Calculated properties

With PET-OMat-S (machine-learned potential), we obtain for Al$_{6}$BP$_{7}$ [R3m] a bulk modulus of 87 GPa.
Calculations on Fe2Ru5Si [Pbam] with MACE-MPA-0 (machine-learned potential) (remark: not the ground state; without LO-TO splitting) yield a top optical phonon of 351 cm⁻¹.
Calculations on yttrium monoselenide [Pm$\bar{3}$m] with DFT-PBEsol yield a density of 6.509 g/cm³, a lattice constant a of 3.499 Å and a mean distance from the Y site to its 8 nearest neighbours of 3.030 Å.
Calculations on chalcopyrite magnesium germanium diphosphide (+2% biaxial strain in the (001) plane) with HSE12 yield a theoretical band gap of 2.1 eV. In the lab, unstrained MgGeP2 (sphalerite, F-43m) shows a band gap of 2.0 eV.
With SevenNet-0 (machine-learned potential), we obtain for ordered SnS$_{0.2}$Te$_{0.8}$ [R$\bar{3}$m] (+1% biaxial strain in the (10-10) plane) a volume of 31 Å³ per atom.
With DFT (LDA), we obtain for AuAgRhY$_{3}$Mg$_{3}$ [P$\bar{6}$] a density of states within about 0.2 eV of the Fermi level of 0.854 states/eV per atom.
Calculations on RbFeCl3 [Pm-3m] (-1.5% uniaxial strain along [001]) with DFT (r2SCAN) (remark: doubtful: the average over energy may be far from the value at the Fermi level itself, and can even change the other way) yield a density of states within about 0.4 eV of the Fermi level of 0.568 states/eV per atom.
Calculations on InPt$_{2}$Er$_{2}$ [P4/mbm] with SevenNet-0 (machine-learned potential) yield an elastic constant C44 of 32.64 GPa, a Poisson's ratio (Hill average) of 0.378, a longitudinal speed of sound in a polycrystal of 3.294 km/s, a transverse speed of sound in a polycrystal of 1.457 km/s and an elastic Debye temperature of 174.9 K.
With r2SCAN+SOC, we obtain for Rh2Pd2SbAs [P4mm] a density of states within about 0.2 eV of the Fermi level of 0.150 states/eV per atom.
Calculations on Pt$_{2}$Mo [Immm] with HSE12s yield a density of states within about 0.2 eV of the Fermi level of 0.497 states/eV per atom and a mean Fermi velocity of 6.383 10⁵ m/s.
With PET-MAD-S 1.6 (machine-learned potential), we obtain for dititanium carbide [P$\bar{3}$m1] an energy of formation of -0.8 eV per atom.
With SevenNet-0 (machine-learned potential), we obtain for BaSrZr2O6 [R3m] a volume of 15 Å³ per atom.
With hybrid DFT (HSE06), we obtain for GaCo$_{2}$YCa [Imm2] a volume of 18 Å³ per atom.
Calculations on ZrSn$_{2}$S$_{3}$Te$_{3}$ [P3m1] (-0.8% uniaxial strain along [11-20]) with DFT (LDA) yield a density of states within about 0.2 eV of the Fermi level of 0.280 states/eV per atom.
Calculations on PbSc2ZrO6 [R32] with DFT (r2SCAN) yield an energy of formation of -3.1 eV per atom.
Calculations on Hf$_{2}$SnBaO$_{6}$ [Fm$\bar{3}$m] with MS1 yield a volume of 14 Å³ per atom.
Calculations on BiSr$_{2}$SbO$_{6}$ [R$\bar{3}$] with hybrid DFT (HSE06) yield an onset of strong absorption (10 per μm) of 4.118 eV, a reflectance at 589 nm of 12.31 %, a refractive index at 589 nm of 2.081, an extinction coefficient at 589 nm of 0.000, a refractive index at 193 nm of 2.030 and an extinction coefficient at 193 nm of 1.021.
Calculations on Ga$_{4}$BAs$_{4}$Sb [R3m] with vdW-DF2 (remark: doubtful: it includes the strain energy of another functional's geometry) yield an energy of formation of 0.0 eV per atom.
Calculations on CuS$_{2}$C$_{2}$O$_{6}$F$_{6}$ [P$\bar{1}$] (-1.5% uniaxial strain along [010], other dimensions held) with r2SCAN+D3(BJ) yield a net moment of 0.1 μB per atom.
Calculations on HfCdF$_{6}$ [Fm$\bar{3}$m] with DFT-PBEsol yield a volume of 19 Å³ per atom.
Calculations on C$_{30}$H$_{36}$Br$_{2}$N$_{2}$O$_{4}$ [P$\bar{1}$] with rVV10 (remark: doubtful: the cell isn't fully relaxed) yield a volume of 9 Å³ per atom. As measured, it has a volume of 9.52 Å³/atom (153 K, diffraction).
Calculations on Pb4MnSe2Te3 [I4mm] (+2.4% biaxial strain in the (001) plane) with DFT (r2SCAN) (remark: not the ground state) yield a net moment of 0.5 μB per atom.
With DFT (r2SCAN), we obtain for ordered Sr$_{0.8}$Ba$_{0.2}$S [I4/m] an energy of formation of -2.4 eV per atom.
With DFT (r2SCAN), we obtain for Zn$_{2}$GePbAs$_{4}$ [I$\bar{4}$2m] an energy of formation of -0.2 eV per atom.
Calculations on ordered Mg$_{0.6}$Hg$_{0.4}$Te [I$\bar{4}$m2] with DFT (r2SCAN) yield an elastic constant C13 of 32.98 GPa, an elastic constant C33 of 47.65 GPa, an elastic constant C44 of 19.50 GPa, a Poisson's ratio (Hill average) of 0.340, a longitudinal speed of sound in a polycrystal of 3.260 km/s and a transverse speed of sound in a polycrystal of 1.604 km/s.
With DFT (r2SCAN), we obtain for ScLu$_{3}$Ge$_{4}$ [Cm] (-2% biaxial strain in the (010) plane) a lattice constant a of 8.074 Å, a lattice constant b of 7.783 Å, a lattice constant c of 5.462 Å, a density of 8.959 g/cm³, a mean distance to the nearest neighbour of 2.712 Å and a shortest distance from Ge to its first shell of neighbours of 2.635 Å.
Calculations on AuRbF$_{6}$ [R$\bar{3}$] (+1% biaxial strain in the (0001) plane) with hybrid DFT (HSE06) yield a theoretical band gap of 4.6 eV.
Calculations on In$_{7}$NP$_{6}$ [I$\bar{4}$m2] with DFT (LDA) yield a theoretical band gap of 0.1 eV.
Calculations on C6H3I2NO3 [P-1] with r2SCAN+D3(BJ) yield a volume of 14 Å³ per atom. In the lab, it shows a volume of 14.42 Å³/atom (120 K, diffraction).
With PET-OMAD-S (machine-learned potential), we obtain for BiCdCsBr$_{6}$ [P312] a bulk modulus of 12 GPa.
Calculations on NiFe$_{7}$ [Pmmm] (+1% biaxial strain in the (100) plane) with EAM (force field) yield an energy relative to the unstrained cell of 1.135 meV/atom and a mean in-plane stress, positive in tension of 1.577 GPa.
With BEEF-vdW, we obtain for double perovskite Ba$_{2}$NaO$_{6}$I (remark: doubtful) a hole mass (harmonic mean over directions) of 1.940 m_e.